revTPSS gives tetragonal PbTiO3 in P4mm (+0.5% biaxial strain in the (001) plane) a hole conductivity effective mass (directional harmonic mean) of 0.465 m0.

DFT (PBEsol) gives Sc4VN5 in R-3m a unit-cell parameter a of 3.097 Å, a lattice parameter c of 37.94 Å, a mass density of 4.754 g/cm³, a mean nearest-neighbour distance of 2.178 Å, a shortest bond length from Sc to its first coordination sphere of 2.206 Å and a largest Sc–ligand distance in the first coordination shell of 2.217 Å.

In experiments on unstrained TiSi (orthorhombic, Pnma), the density is 4.34 g/cm³ (printed as specific gravity). DFT (PBEsol) gives titanium monosilicide in #65 ((100)-plane biaxial strain: +3%) a unit-cell parameter a of 3.514 Å, a unit cell dimension b of 4.232 Å, a lattice parameter c of 3.904 Å, a mass density of 4.345 g/cm³, a mean nearest-neighbour distance of 2.626 Å and a shortest bond length from Si to its first coordination sphere of 2.626 Å.

MACE-MPA-0 (machine-learned potential) gives Sc3AlN4 in Cmmm a total energy with respect to the I4/mmm-ordered phase of -25.18 meV per atom.

In the lab, unstrained NiPS3 (C2/m) shows a band gap of 1.6 eV. PBE+D3(BJ) gives nickel thiophosphate in #12 (uniaxial strain ε = +1% along [100]) (remark: not the ground state) a theoretical bandgap of 0.00 eV.

DFT (PBE) predicts that niobium monophosphide in #194 (at the lattice parameters of VP) has an average DOS within approximately ±0.2 eV of the Fermi level of 0.350 states/eV per atom and a mean Fermi speed of 4.347 10⁵ m/s.

DFT (PBEsol) gives Sc2YN3 in I4/mmm an average DOS within approximately ±0.2 eV of the Fermi level of 0.026 states/eV per atom, a Hill shear modulus of 145.9 GPa, a Hill-averaged Young's modulus of 349.0 GPa, a single-crystal elastic constant C11 of 384.3 GPa, a single-crystal elastic constant C12 of 92.57 GPa and a single-crystal elastic constant C13 of 93.85 GPa.

SevenNet-l3i5 (machine-learned potential) gives Lu4AlNbO10 in #9 ((100)-plane biaxial strain: -3.6%) an average volume per atom of 13.6 A^3/atom.

DFT (PBE) gives Hg2TiO4 in #139 a ΔE_f of -1.23 eV/atom.

DFT (PBEsol) predicts that PtIr3Ge4 in #6 has an average DOS within approximately ±0.2 eV of the Fermi level of 0.332 states/eV per atom.

mBJ gives Li2TeO3 in Cc (+1% biaxial strain in the (100) plane) a CBM effective mass of 1.26 m0.

PET-OMat-S (machine-learned potential) predicts that MnIrGa2 in #123 (uniaxial strain ε = +1% along [100]) has an E_strained − E_unstrained of 0.680 meV per atom and a uniaxial stress (+ tensile, − compressive) of 1.493 GPa.